Simulation summary

Q: What does LDA give for the (110) surface of NbVRu2 in P4/mmm (4.1 Å film)?
A: The theoretical E_g is 0.00 eV.

Task: estimate the HSE result for Ta4Nb4Mo in I4/mmm.
Answer: theoretical E_g 0.00 eV

Q: What does HSEsol give for a (101)-oriented Ru₂IrSi₃ surface in P4/mmm (film 8.4 angstroms in thickness)?
A: The theoretical E_g is 0.00 eV.

Q: What does HISS give for a (110)-oriented molybdenum hemicarbide surface in Pbcn (film 7.4 angstroms in thickness)?
A: The theoretical E_g is 0.00 eV.
Measurements on bulk Mo2C (Pbcn) find a band gap of 0 eV (a metal, no gap).

Q: What does HSE give for a (001)-oriented PtBiS surface in P2₁3 (film 12.6 angstroms in thickness) (remark: doubtful)?
A: The theoretical E_g is 0.20 eV.

Task: estimate the MS0 result for a (110)-oriented Ta₄Mo₅ surface in I4/mmm (film 6.8 angstroms in thickness).
Answer: theoretical E_g 0.00 eV

Q: What does GW (G0W0 from HSE06) give for MgZnGeO₄ in Imma?
A: The theoretical E_g is 4.97 eV.

Q: What does HSE give for a (100)-oriented Nb₆Mo surface in C2/m (film 15.3 angstroms in thickness)?
A: The theoretical E_g is 0.00 eV.